First-principles data

1. 2H-BaNiO3 (P63/mmc): HSE06 theoretical VBM–CBM gap 3.25 eV
2. Ag2CdSiS4 (Pc): r²SCAN+rVV10 theoretical VBM–CBM gap 1.85 eV [experiment: Ag2CdSiS4 (Pmn21): band gap = 2.56 eV (powder, diffuse reflectance)]
3. Ni2Rh intermetallic (I4/mmm): r2SCAN theoretical VBM–CBM gap 0.00 eV
4. tetragonal thallium indium diselenide (I4/mcm): HSE06 with spin-orbit coupling theoretical VBM–CBM gap 0.90 eV [experiment: band gap = 1.22 eV (single crystal, 300 K, indirect)]
5. magnesium cobalt fluoride (MgCoF6) (R-3m), nonmagnetic calculation: r²SCAN+U theoretical VBM–CBM gap 0.00 eV
6. HfSe2S (P21/m): HSE06 theoretical VBM–CBM gap 1.07 eV
7. Dy4NiZn intermetallic (F-43m): r2SCAN (remark: 4f levels left out) theoretical VBM–CBM gap 0.00 eV
8. Cu2Ga2Te3Se (C2): HSE06 theoretical VBM–CBM gap 1.27 eV
9. weberite-type Na2Te2O7: HSE06 theoretical VBM–CBM gap 2.69 eV
10. ordered LiTa0.125Nb0.875O3 (R3): G0W0 with spin-orbit coupling theoretical VBM–CBM gap 5.35 eV
11. C4P2F12 (P-1): HSE06 theoretical VBM–CBM gap 5.14 eV
12. α-tin(II) diphosphate (P21/c): r²SCANh theoretical VBM–CBM gap 4.48 eV
13. Ga2GeTe (I-42d): G0W0 with spin-orbit coupling theoretical VBM–CBM gap 0.90 eV
14. BaLa2Se4 (I-42d): G0W0 with spin-orbit coupling theoretical VBM–CBM gap 3.01 eV
15. La2NF (R-3m): r2SCAN theoretical VBM–CBM gap 0.00 eV
16. barium strontium thorium telluride (Ba2SrThTe7) (Imm2): HSE06 theoretical VBM–CBM gap 0.71 eV
17. Ba2O3H2 (C2/m): HSE06 theoretical VBM–CBM gap 4.36 eV
18. FeWO4 (P-1): HSE06 theoretical VBM–CBM gap 2.53 eV
19. ordered BeTe0.75Se0.25 (I-42m): HSE06 theoretical VBM–CBM gap 2.74 eV
20. ordered W0.5Mo0.5O2 (P21): HSEsol theoretical VBM–CBM gap 0.00 eV
21. RuMgPrSrO6 (Pc): HSE06 (remark: 4f levels left out) theoretical VBM–CBM gap 2.47 eV
22. Ca3Ti2O7 (Cmc21): r²SCANh theoretical VBM–CBM gap 3.77 eV [experiment: band gap = 3.94 eV (single crystal, 300 K, optical absorption)]
23. spinel magnesium chromite: HSE06 theoretical VBM–CBM gap 4.76 eV [experiment: MgCr2O4 (Fd-3m): optical gap = 1.95 eV (nanostructure, diffuse reflectance)]
24. Sr6Y2Al4O15 (P2/c): G0W0 with spin-orbit coupling theoretical VBM–CBM gap 6.77 eV